DFT results

Ni3Ag3GaBi [Pmm2], at 5 GPa | DFT-PBEsol | V/N 15.2 A^3/atom
Pt$_{3}$NiAl$_{4}$ [R3] | DFT-PBE (remark: doubtful) | D(E) averaged from about 0.2 eV below to about 0.2 eV above E$_{F}$ 0.186 states/eV per atom
ZnCd3Te4 [P-43m], -1.2% uniaxial strain along [110] | DFT (LDA) | V/N 31.4 A^3/atom
Li$_{2}$CoCl$_{4}$ [Cmmm], [010] axis strained uniaxially by +1% | r²SCANh | magnetization M 0.43 μB per atom [lab value: unstrained Li2CoCl4 (Cmmm): saturation moment per atom = 0.34 μB (powder, in a saturating field, 2.5 K, SQUID magnetisation at 70 kOe)]